Crystal, Symmetry, Functional, Remark, Result, observed
ZrMn6Ga6, Amm2, DFT (r2SCAN), -, largest local moment 3.28 Bohr magnetons; volume magnetization μ0M 0.00 T; absolute value of the spin polarization at EF 0.0 %, -
NbMo3Mn3, P-6m2, r²SCAN+rVV10, -, largest local moment 2.62 Bohr magnetons; volume magnetization μ0M 0.00 T; absolute value of the spin polarization at EF 0.0 %; energetic preference for ferromagnetism over the lowest-lying alternative ordering -94 meV per magnetic atom, -
K2Mn5O10, C2/m, DFT (r2SCAN), -, largest local moment 3.16 Bohr magnetons; volume magnetization μ0M 0.00 T; energetic preference for ferromagnetism over the lowest-lying alternative ordering -21 meV per magnetic atom, -
Li6Mn3Sn5O16, P2/m, r²SCAN+U, the magnetic order is undecided, largest local moment 4.23 Bohr magnetons; volume magnetization μ0M 0.17 T; energetic preference for ferromagnetism over the lowest-lying alternative ordering -6 meV per magnetic atom, -
NaFe2O3, P2, r²SCAN+U, -, largest local moment 3.88 Bohr magnetons; volume magnetization μ0M 0.00 T; energetic preference for ferromagnetism over the lowest-lying alternative ordering -32 meV per magnetic atom, -
FeCrF6, R-3, hybrid DFT (HSE06), -, largest local moment 4.14 Bohr magnetons; volume magnetization μ0M 0.23 T; energetic preference for ferromagnetism over the lowest-lying alternative ordering -13 meV per magnetic atom, -
Zr3PbH, Pm-3m, DFT (r2SCAN), -, largest local moment 0.09 Bohr magnetons; volume magnetization μ0M 0.10 T; absolute value of the spin polarization at EF 33 %; energetic preference for ferromagnetism over the lowest-lying alternative ordering 3 meV per magnetic atom, -
Mn2FeMoO6, P1, r²SCAN+U, -, largest local moment 4.09 Bohr magnetons; volume magnetization μ0M 0.42 T; energetic preference for ferromagnetism over the lowest-lying alternative ordering -108 meV per magnetic atom, "Mn2FeMoO6 (R3): ordered moment 4 μB (for Mn, 10 K, powder neutron diffraction)"